| Compound | Space group | Case | Functional | Remark | Result | measured |
|---|---|---|---|---|---|---|
| L10 ZnNi | #123 | -2.4% biaxial strain in the (001) plane, other dimensions held | PBE | - | average distance from each atom to its closest neighbor 2.491 angstrom; shortest Zn–neighbor distance in the first coordination shell 2.491 angstrom; longest Zn bond length in the first coordination shell 2.651 angstrom | - |
| TlScF4 | P4/mmm | +1% uniaxial strain along [001] | PBE | - | volume per atom 18.8 A^3/atom | - |
| TaHfAl$_4$C$_5$ | #160 | - | revTPSS | doubtful: it includes the strain energy of another functional's geometry | formation energy per atom -0.45 eV/atom | - |
| alpha-lead(II) orthovanadate | - | - | PBEsol | - | volume per atom 14.9 A^3/atom | Pb3V2O8 (R-3m): volume 16.27 Å³/atom (diffraction) |
| Si4GeCSn2 | Cm | +0.75% biaxial strain in the (001) plane | LDA | - | volume per atom 20.2 A^3/atom | - |
| ZrHfGe$_2$Se$_8$ | #21 | at 4 GPa | PBEsol | - | ρ 6.689 g/cm^3; average distance from each atom to its closest neighbor 2.591 angstrom; shortest Zr–neighbor distance in the first coordination shell 2.608 angstrom; longest Zr bond length in the first coordination shell 2.631 angstrom; ΔV/V$_0$ -20.25 % | - |
| GaInN$_2$ | #123 | at 10 GPa | PBEsol | doubtful | electronic DOS in a window of about ±0.2 eV centered on the Fermi energy 0.086 states/eV per atom | - |
| InP3O9 | Cc | -1% biaxial strain in the (001) plane | r²SCAN | - | longest O bond length in the first coordination shell 1.593 angstrom; lattice strain Δd/d$_0$ of the (001) planes 0.706 % | - |